Compound & Space group & Case & measured & Functional & Remark & Result \\
\hline
TaTiAl$_6$ intermetallic & C2/m, #12 & - & - & PET-MAD-S 1.6 (machine-learned potential) & - & formation energy from the elements -0.41 eV atom⁻¹ \\
tetragonal AuCsCl$_3$ perovskite & I4/mmm, #139 & - & - & GGA-PBE & without LO-TO splitting & highest phonon wavenumber at q = 0 (without LO–TO splitting) 322 cm⁻¹ \\
Sn$_2$CSi$_5$ & Cmm2, #35 & - & - & GGA-PBEsol & - & formation energy from the elements 0.34 eV atom⁻¹ \\
Ba$_2$SrO$_3$ (barium strontium oxide) & P-3m1, #164 & pressurized to 4 GPa & - & GGA-PBE & - & low-frequency dielectric constant 32.0 \\
wurtzite BP & P6$_3$mc, #186 & +3% [11-20] uniaxial strain & BP (F-43m): smallest direct gap = 4.25 eV (film, photo- and electroreflectance) & HSE & - & theoretical minimum direct band gap 3.236 eV \\
ordered Ba$_{0.5}$Sr$_{0.5}$Hf$_{0.5}$Ti$_{0.5}$O$_3$ & Pmmm, #47 & +1.5% [001] uniaxial strain & - & MACE-MPA-0 (machine-learned potential) & - & strain-induced change in total energy 2.363 meV atom⁻¹; uniaxial tensile stress (negative in compression) 3.698 GPa \\
ordered MoGe$_{0.5}$Si$_{1.5}$ & Aem2, #39 & - & - & PET-OMAD-S (machine-learned potential) & - & lowest optical phonon frequency at Γ (imaginary shown as negative) 135.7 cm⁻¹ \\
Bi$_2$MnFeO$_6$ (bismuth manganese iron oxide) & R3, #146 & ε$_{biax}$ = -3% in the (0001) plane & - & GGA-PBEsol & - & length of lattice vector a 5.327 angstrom; lattice parameter c 13.93 angstrom; mass density 9.089 g/cm^3; mean NN distance 2.005 angstrom; shortest center-to-vertex distance in the O coordination polyhedron 1.899 angstrom; longest O bond length in the first coordination shell 2.040 angstrom \\
Au2V3S6Te & P-62m & - & - & rSCAN & doubtful: the average over energy may be far from the value at the Fermi level itself, and can even change the other way & DOS within ~0.4 eV of E$_F$ 0.419 states/eV per atom \\
ZnLa$_2$TiO$_6$ (zinc lanthanum titanium oxide) & R-3, #148 & - & - & GGA-PBE & - & mass density 6.416 g/cm^3; mean NN distance 2.067 angstrom; length of lattice vector a 5.676 angstrom; lattice parameter c 13.55 angstrom; mean Zn-site bond distance (CN = 6) 2.114 angstrom \\
CoPt4Ni3 & P4mm & - & - & PET-OMat-S (machine-learned potential) & - & stiffness matrix element C44 101.7 GPa; Poisson's ratio (Hill) 0.328; v$_L$ (polycrystal) 4.427 km/s; speed of sound (shear waves, polycrystal) 2.241 km/s; θ$_D$^el 315.0 K \\
Ni$_7$CoSi$_3$Ge & Pm, #6 & -1.2% [001] uniaxial strain & - & PET-OMat-S (machine-learned potential) & - & volume 11.1 A^3/atom \\
W3Ta3PtAg & Pmmm & -2.25% biaxial strain in the (001) plane & - & r²SCAN & doubtful & strain-induced change in total energy 20.43 meV atom⁻¹ \\
Ti4MoN5 & C2/m & - & - & GGA-PBE & - & DOS within ~0.2 eV of E$_F$ 0.380 states/eV per atom \\
Zr$_3$N$_2$O$_3$ & Cmc2$_1$, #36 & ε$_{biax}$ = +2.25% in the (001) plane & - & GGA-PBEsol & - & strain-induced change in total energy 15.73 meV atom⁻¹; avg. in-plane stress (+ = tension) 7.802 GPa \\
Ba$_3$ZrTi$_2$O$_9$ (barium zirconium titanium oxide) & Amm2, #38 & -3% [100] uniaxial strain & - & GGA-PBE & - & strain-induced change in total energy 7.207 meV atom⁻¹; uniaxial tensile stress (negative in compression) -5.240 GPa \\